DFT results

r²SCAN predicts that tetragonal Ag2Rh5 (#139) (ε_[001] = +2%, uniaxial) has a calculated band gap of 0.00 eV.
GGA-PBEsol predicts that tetragonal AgZnVO4 (#82) ((100) in-plane biaxial strain of +1.6%) has a lowest optical phonon at the zone centre (negative if imaginary) of 56.44 cm⁻¹.
DFT-LDA predicts that triclinic Ge4As3PSe4 (#1) (remark: doubtful: it includes the strain energy of another functional's geometry) has a formation energy of -0.06 eV per atom.
HISS gives Al5P3BiSb (R3m) (+3.6% shear strain between [1-100] and [0001]) (remark: doubtful) a calculated band gap of 0.43 eV.
HSE gives cubic PdAuIn2 (#225) a calculated band gap of 0.00 eV.
GGA-PBEsol predicts that tetragonal RbLiMoO4 (rubidium lithium molybdate) (#82) (remark: doubtful) has a hole mass (harmonic mean over directions) of 4.827 m_e.
PET-OMat-S (machine-learned potential) gives tetragonal MgRhCu2 (#123) a shear modulus (Hill average) of 48.67 GPa, a Young's modulus (Hill average) of 128.9 GPa, an elastic constant C11 of 146.8 GPa, an elastic constant C12 of 116.0 GPa, an elastic constant C13 of 99.53 GPa and an elastic constant C33 of 173.4 GPa.
SevenNet-l3i5 (machine-learned potential) gives trigonal LuAlSi2 (#164) a bulk modulus of 85 GPa.
r²SCAN predicts that B2NP (P-4m2) (+3% biaxial strain in the (110) plane, other dimensions held) has a calculated band gap of 1.33 eV.
HSEsol predicts that Sc2ZrTiCu8 (I4/mmm) has a net magnetic moment of 0.09 μB per atom.
GGA-PBEsol predicts that tetragonal MgFePt2 (#123) has a volume of 14.4 Å³ per atom.
r²SCAN+SOC predicts that orthorhombic YGa (#63) (remark: without LO-TO splitting) has a highest zone-center phonon frequency of 202 cm⁻¹.
HSE06+D3(BJ) predicts that triclinic AlClIBr (#1) has a highest zone-centre vibration of the computed cell of 390.9 cm⁻¹ and an energy of mixing from AlClBr2 and AlClI2 in the P1 structure of 7.764 meV/atom.
GGA-PBEsol gives rhombohedral GeSiC2 (#160) a volume of 11.5 Å³ per atom.
GGA-PBEsol gives Ti3Sn (Pm-3m) (+1% uniaxial strain along [111]) a volume of 17.5 Å³ per atom.
GGA-PBEsol gives tetragonal Cd4ZnSe5 (#119) a volume of 26.9 Å³ per atom.
DFT-LDA predicts that KNaSbH (P3m1) has a mean electron effective mass of 0.20 electron masses.
HSE predicts that rhombohedral RbIrS2 (#166) has a calculated band gap of 2.30 eV.
MACE-MPA-0+D3(BJ) (machine-learned potential) gives rhombohedral CeOHI (#166) a lowest optical phonon at the zone centre (negative if imaginary) of 38.82 cm⁻¹.
vdW-DF3-opt2 predicts that tetragonal Cd5S4Te (#119) (remark: doubtful: it includes the strain energy of another functional's geometry) has a formation energy of -0.62 eV per atom.
PET-MAD-S 1.6 (machine-learned potential) gives zinc-blende gallium nitride (#216) a mean lattice thermal conductivity at 300 K of 222.0 W/(m K) and a mean lattice thermal conductivity at 300 K with a single isotope of each element of 317.9 W/(m K). Measurements on GaN (P63mc) find a thermal conductivity of 2.4 W/(cm K).
HSE predicts that rhombohedral Mg5S3SeTe (#160) has a volume of 25.4 Å³ per atom.
optB88-vdW predicts that Ti2CuGe (P4/mmm) (+0.5% biaxial strain in the (001) plane) has a volume of 14.9 Å³ per atom.
optB88-vdW gives alpha′-Ag3In (Pm-3m) a volume of 18.9 Å³ per atom. Experiment gives Ag3In (Pm-3m) a volume of 17.79 Å³/atom (diffraction).
HSE predicts that hexagonal W2AlC (#194) ((10-10) in-plane biaxial strain of -0.75%) has a density of states within about 0.2 eV of the Fermi level of 0.395 states/eV per atom, an energy relative to the unstrained cell of 1.956 meV/atom and a mean in-plane stress, positive in tension of -3.394 GPa.
DFT-LDA predicts that trigonal Cu2NbAs2 (#164) has a density of states within about 0.2 eV of the Fermi level of 0.631 states/eV per atom.
r²SCAN gives BN (P-6m2) (-3% uniaxial strain along [1-100]) a calculated smallest direct gap of 5.171 eV. When BN (hexagonal layered, P63/mmc) is measured, the smallest direct gap is 6.36 eV (film, 300 K, photocurrent excitation spectroscopy).
r²SCAN predicts that orthorhombic HfPtNiZn (#44) (remark: doubtful: the k-mesh, or the interpolation on it, may be too coarse) has a lattice constant a of 4.389 Å, a lattice constant b of 4.396 Å and a lattice constant c of 6.242 Å.
r²SCAN+SOC predicts that rhombohedral NaZrS2 (#166) has a formation energy of -1.77 eV per atom.
GGA-PBEsol predicts that tetragonal LaFeNiSi2 (#119) has a volume of 15.8 Å³ per atom.
GGA-PBEsol gives tetragonal Ir2NiGa (#123) a density of states within about 0.2 eV of the Fermi level of 0.761 states/eV per atom, a mean Fermi velocity of 3.400 10⁵ m/s, a shear modulus (Hill average) of 92.29 GPa, a Young's modulus (Hill average) of 249.2 GPa, an elastic constant C11 of 469.0 GPa and an elastic constant C12 of 114.0 GPa.
r²SCANh predicts that monoclinic Cd3HgSTe3 (#6) (at 3 gigapascals) has a calculated smallest direct gap of 1.150 eV.